First-principles data

According to r²SCAN, RbBrF6 (R-3m) (remark: without LO-TO splitting) has a highest zone-center phonon of 553 cm-1. When RbBrF6 (R-3) is measured, the highest zone-centre phonon is 564 cm⁻¹ (powder, Raman spectroscopy at room temperature).

According to r²SCAN, Ca<sub>5</sub>Ga<sub>6</sub>Te<sub>2</sub> (R-3m, no. 166) has a density of 4.35 g/cm³, a cohesive energy of 3.43 eV/atom and a states at Fermi level of 0.284 per eV per atom.

According to LDA, TaVH3 (Cmme) (compare: mixture) has a volume in LDA of 7.66 Å³ per atom, a formation energy in LDA of -0.296 eV per atom and a largest moment on an atom in LDA of 0.00 μB.

At the GGA-PBEsol level, cubic perovskite BaNbO<sub>3</sub> shows a logarithmic mean energy of the phonons that couple of 36.8 meV and a product of λ and the phonons' mean square energy of 432 meV².

At the r²SCAN level, HoZrSb (I4/mmm, no. 139) (remark: 4f moments left out; the magnetic order is undecided) shows a largest atomic moment of 0.04 μB, a magnetisation of 0.03 T, a size of the spin polarisation at Fermi level of 10 % and a lead of parallel spins over the best other order of 0.0 meV per magnetic atom. Experimentally, HoZrSb (I4/mmm) has an ordered moment of 5.11 μB (for Ho, at 2 K, by neutron diffraction).

According to r²SCAN, LuYSb2 (R-3m) has a phonon-limited resistivity at 300 K along the best direction in r2SCAN of 21.71 μΩ cm, a ratio of the highest to the lowest resistivity by direction in r2SCAN of 1, a phonon-limited resistivity at 77 K by Ziman's formula in r2SCAN of 3.57 μΩ cm, a rise of the phonon-limited resistivity with temperature at 300 K in r2SCAN of 0.36 % per K, a Drude lifetime of the electrons at 300 K in r2SCAN of 45.0 fs and a plasma energy in r2SCAN of 2.24 eV.

According to GGA-PBEsol, Th<sub>2</sub>As<sub>3</sub>S (P4mm, no. 99) has a phonon-limited resistivity at 300 K along the best direction of 25.97 μΩ cm, a ratio of the highest to the lowest resistivity by direction of 17.25, a phonon-limited resistivity at 77 K by Ziman's formula of 8.00 μΩ cm, a rise of the phonon-limited resistivity with temperature at 300 K of 0.34 % per K, a Drude lifetime of the electrons at 300 K of 4.8 fs and a plasma energy in PBEsol of 5.21 eV.

According to r²SCAN, Tl<sub>2</sub>CuIn<sub>3</sub>S<sub>6</sub> (R3m, no. 160) has an electronic permittivity of 9.72, a lowest optical vibration of 18 cm⁻¹, a highest vibration at Γ, with the longitudinal shift of 364 cm⁻¹, a largest principal refractive index of 3.25 and a mean Born charge of In of 3.89 e.

According to r²SCAN, NaRh<sub>2</sub>O<sub>4</sub>H (P-3m1, no. 164) has a volume of 9.9 Å³/atom.

According to r²SCAN, Hf2TcIr (Fm-3m) has a volume of 17.1 Å³/atom.

According to r²SCAN, NaNbWO<sub>6</sub> (R3, no. 146) has a density of 5.72 g/cm³, an energy above competing phases of 17 meV/atom and a cohesive energy of 6.16 eV/atom.

At the HSE level, Sr<sub>2</sub>TaO<sub>3</sub>N (Immm, no. 71) shows a calculated band gap of 1.83 eV.

According to r2SCAN+rVV10 with independent particles and HSE06's gap, where absorption reaches 1 per μm, InGa<sub>2</sub>Se<sub>3</sub> (Cm, no. 8) has a photon energy at which absorption reaches 1 per μm of 1.71 eV.

According to phonons alone in r2SCAN, at 300 K, LaNiRhAs<sub>2</sub> (P4/nmm, no. 129) has a mean free path of electrons at 300 K in r2SCAN of 3.5 nm.

According to GGA-PBEsol, BaCaHf<sub>2</sub>O<sub>6</sub> (P4<sub>2</sub>mc, no. 105) has a formation energy of -3.40 eV/atom.

At the r2SCAN+rVV10 level, Ti4Au3Cd5 (P4/mmm) shows a volume of 18.4 Å³/atom.

At the r2SCAN+U+rVV10 level, rhombohedral perovskite lanthanum chromite shows a largest atomic moment of 2.35 μB, a magnetisation of 0.00 T and a lead of parallel spins over the best other order of -73 meV per magnetic atom. As measured, LaCrO3 (Pnma) has an ordered moment of 2.49 μB (powder, for Cr, neutron diffraction).

At the a learned potential, which relaxed it where DFT didn't level, Tc<sub>6</sub>CoGe (Pmm2, no. 25) shows a volume, as a learned potential alone relaxes it of 13.73 Å³ per atom, a formation energy, as a learned potential alone relaxes it of 0.028 eV per atom and an energy above rivals, as a learned potential alone relaxes it of 97 meV per atom.

According to HSE, Rb<sub>3</sub>Nb<sub>3</sub>O<sub>6</sub>(BO<sub>3</sub>)<sub>2</sub> (P31m, no. 157) has a calculated least direct gap of 4.12 eV.

According to G0W0 from r2SCAN, CsGaSe<sub>2</sub>-mC16 has a calculated excess of the least direct gap over the band gap by G0W0, before the exciton of 0.03 eV.

According to r²SCAN, CuInSiO<sub>4</sub> (I-4, no. 82) has a density of 4.65 g/cm³, an energy above competing phases of 204 meV/atom, a cohesive energy of 5.07 eV/atom and a states at Fermi level of 0.13 per eV per atom.

At the BSE on r2SCAN level, Cs<sub>2</sub>LiAlCl<sub>6</sub> (Fm-3m, no. 225) shows a linear dichroism of the Li K edge of 0.000 Mb and a depth of the Li K edge's first peak under the conduction band by the Bethe-Salpeter equation of 1.1 eV.

At the r2SCAN+rVV10 level, LaRhC2 (Amm2) shows a calculated band gap of 0.00 eV.

According to r²SCAN, HfO2 (Pnma) has a formation energy of -3.77 eV/atom. Measurements on HfO2 (P21/c) find a formation enthalpy of -1145 kJ/mol (298 K, Barin thermochemical tables).